DFT results

Formula & Symmetry & System & Functional & Remark & Result & experiment \\
\hline
GaAl3Sb4 & I-42m & - & r2SCAN & - & volume 29 Å³ per atom & - \\
Ag$_{4}$HfMg & Cmmm & - & optB88-vdW & - & density of states within about 0.2 eV of the Fermi energy 0.415 states/eV per atom & - \\
CdMn$_{4}$Nb & F-43m & - & LDA & doubtful & volume 13 Å³ per atom & - \\
RhRuZrSc & F-43m & - & RPA@r2SCAN & - & formation enthalpy -0.8 eV per atom & - \\
AgGaSTe & Cc & - & HSE06 & - & harmonic mean of the directional hole effective masses 0.299 m0 & - \\
indium(II) selenide & Pnnm & - & PBEsol & doubtful: it relaxed to a cell whose proportions differ from the given one's by over 8% & volume 25 Å³ per atom & - \\
In$_{2}$AuCa & Cmcm & - & MACE-MPA-0 (machine-learned potential) & - & volume 24 Å³ per atom & volume 23.29 Å³/atom (diffraction) \\
CsSiS$_{3}$ & P-1 & uniaxial strain ε = +0.75% along [100] & mTASK & - & calculated VBM–CBM gap 3.8 eV & - \\
Al$_{3}$Au$_{5}$ & P4/mmm & - & PET-OMat-S (machine-learned potential) & - & elastic constant C$_{44}$ 22.24 GPa; polycrystalline Poisson's ratio ν (Hill average) 0.443 & - \\
ZnGaLa & C2/m & constrained to the LaGaAl lattice & r2SCAN & - & density of states within about 0.2 eV of the Fermi energy 0.604 states/eV per atom; intraband plasma frequency ω$_{p}$ (isotropic average) 3.566 eV; directionally averaged resistivity–mean free path product 18.15 10⁻¹⁶ Ω m² & - \\
GeTiO4 & Cc & +2% biaxial strain in the (100) plane, other dimensions held & r2SCAN & without LO-TO splitting & highest-frequency Γ mode without LO–TO splitting 1022 cm-1 & - \\
Hg2Cd2Se3Te & Pm & +0.75% biaxial strain in the (100) plane & PET-OMAD-S+D3(BJ) (machine-learned potential) & - & E(ε) − E(0) 0.771 meV atom⁻¹; average of the two in-plane principal stresses (tension taken as positive) 0.579 GPa & - \\
RhBaO$_{6}$I & P312 & - & r2SCAN+D3(BJ) & - & lowest Γ-point phonon frequency excluding acoustic modes (imaginary reported as negative) 95.84 cm-1; mean clamped-ion dielectric constant 4.324; orientationally averaged refractive index in the long-wavelength limit 2.079; optical anisotropy Δn (n$_{e}$ − n$_{o}$) -0.429 & - \\
SrPH & R3m & - & GLLB-SC & - & calculated VBM–CBM gap 2.2 eV & - \\
MnSeF & P3m1 & +0.75% shear deformation between [11-20] and [1-100] & rVV10 & - & density of states within about 0.2 eV of the Fermi energy 0.376 states/eV per atom; average electron speed at the Fermi level 2.817 10⁵ m/s; spin polarization P close to the Fermi level 99.74 %; maximum atom-resolved spin moment 3.779 Bohr magnetons; E(ε) − E(0) 0.039 meV atom⁻¹; shear stress τ 0.104 GPa & - \\
SnAg$_{7}$ & Fm-3m & - & HSE06 & without LO-TO splitting & highest-frequency Γ mode without LO–TO splitting 158 cm-1 & - \\
ZnPd$_{7}$ & Fm-3m & - & PET-OMAD-S (machine-learned potential) & - & bulk modulus B$_{0}$ 183 GPa & - \\
SnZrO$_{4}$ & Cmmm & under an applied pressure of 2 GPa & LDA & - & volume 12 Å³ per atom & - \\
GaIn$_{4}$P$_{4}$Sb & Imm2 & under an applied pressure of 6 GPa & PBEsol & without LO-TO splitting & highest-frequency Γ mode without LO–TO splitting 354 cm-1 & - \\
cadmium diarsenide & I4$_{1}$22 & -2.25% strain along the [110] axis, no transverse cell relaxation & HSE06 & - & calculated VBM–CBM gap 0.9 eV & unstrained CdAs2 (I4122): band gap 1.0 eV (298 K) \\
trisilver arsenide & Pmmn & - & PBEsol & - & formation enthalpy 0.1 eV per atom & - \\
AlGa$_{4}$N$_{5}$ & I-4m2 & under an applied pressure of 8 GPa & PET-OMat-S+D3(BJ) (machine-learned potential) & - & direction-averaged lattice contribution to the thermal conductivity at 300 K 139.6 W/m·K; κ$_{ph}$(300 K) perpendicular to the c axis 159.3 W/m·K; mean κ$_{lat}$ of the monoisotopic crystal at T = 300 K 158.3 W/m·K & - \\
In$_{2}$LaNaCl$_{6}$ & R3 & - & vdW-DF-cx & - & volume 31 Å³ per atom & - \\
SnHfS$_{3}$Te & P3m1 & - & r2SCAN+rVV10 & - & volume 25 Å³ per atom & - \\